Simulation summary

## α-HgS
HSE06 results
computed lowest direct bandgap: 2.26 eV
computed energy gap including spin-orbit interaction: 2.20 eV
measured: band gap = 2.0 eV (red form)

## NbFeOsAl in F-43m
r2SCANh results
computed lowest direct bandgap: 0.88 eV
computed energy gap including spin-orbit interaction: 0.77 eV
calculated density: 10.97 g/cm^3
formation energy with respect to competing phases: 76 meV/atom

## CaHf4O9 in P-1
HSE06 results
computed lowest direct bandgap: 6.23 eV

## MgZn3O4 in R3m
HSE06 results
computed lowest direct bandgap: 2.79 eV
calculated density: 4.96 g/cm^3
formation energy with respect to competing phases: 37 meV/atom
measured: Mg0.25Zn0.75O (alloy, wurtzite, P63mc): band gap = 3.8 eV (film, 300 K, optical absorption)

## Be6BCl3F12 in R3m
HSE06 results
computed lowest direct bandgap: 6.49 eV

## Si3SbAs3 in C2/m
HSE06 results
computed lowest direct bandgap: 1.49 eV
computed energy gap including spin-orbit interaction: 1.20 eV

## Hg2Mo3I8 in P-1
vdW-DF3-opt2 results
computed lowest direct bandgap: 1.36 eV

## RaCu2TiS4 in P3121
HSE06 results
computed lowest direct bandgap: 2.25 eV
computed energy gap including spin-orbit interaction: 2.20 eV

## VFeRuAl in P4/nmm
HSE06 results
computed lowest direct bandgap: 0.44 eV
computed energy gap including spin-orbit interaction: 0.41 eV

## TmWN3 in C2/c
HSE06 results
remark: 4f levels left out
computed lowest direct bandgap: 3.40 eV
computed energy gap including spin-orbit interaction: 3.21 eV

## Ca2OSe in Pmmm
HSEsol results
computed lowest direct bandgap: 2.81 eV
computed energy gap including spin-orbit interaction: 2.77 eV
calculated density: 3.64 g/cm^3
formation energy with respect to competing phases: 59 meV/atom

## β-In(IO3)3
HSE06 results
computed lowest direct bandgap: 4.59 eV
computed energy gap including spin-orbit interaction: 4.50 eV

## NaSc(CO3)2 in R-3
HSE06 results
computed lowest direct bandgap: 6.27 eV

## kesterite Ag2ZnGeS4 in I-4
HSE06 results
computed lowest direct bandgap: 2.16 eV
computed energy gap including spin-orbit interaction: 2.15 eV
measured: Ag2ZnGeS4 (tetragonal, I-42m): band gap = 2.5 eV

## La2CuGaO6 in R-3
HSE06 results
computed lowest direct bandgap: 2.24 eV
computed energy gap including spin-orbit interaction: 2.06 eV

## ZnTi2O4F2 in C2
HSE06 results
computed lowest direct bandgap: 4.96 eV

## ThHf2O6 in C2/c
HSE06 results
computed lowest direct bandgap: 6.37 eV
calculated density: 9.22 g/cm^3
formation energy with respect to competing phases: 55 meV/atom

## NaCa4GaAs2Te3 in P21/c
HSE06 results
computed lowest direct bandgap: 1.98 eV
computed energy gap including spin-orbit interaction: 1.78 eV

## Pm2Zr2O7 in Ama2
HSE06 results
remark: 4f levels left out
computed lowest direct bandgap: 5.46 eV

## triclinic WO3
HSE06 results
computed lowest direct bandgap: 2.99 eV
measured: band gap = 2.6 eV (δ (triclinic), before transition to ε phase near -40 C)

## Cs2Li2SiO4 in P-1
HSE06 results
computed lowest direct bandgap: 5.69 eV
computed energy gap including spin-orbit interaction: 5.53 eV

## Cs2TiAs2 in Ibam
HSE06 results
computed lowest direct bandgap: 0.85 eV
computed energy gap including spin-orbit interaction: 0.85 eV

## La8GaTa6TcO32 in P1
r2SCANh results
computed lowest direct bandgap: 2.17 eV
computed energy gap including spin-orbit interaction: 2.16 eV
calculated density: 7.37 g/cm^3
formation energy with respect to competing phases: 28 meV/atom

## hexagonal InGaO3 in P63/mmc
HSE06 results
computed lowest direct bandgap: 3.51 eV
measured: InGaO3 (β-Ga2O3 type, C2/m): band gap = 3.3 eV (approximate)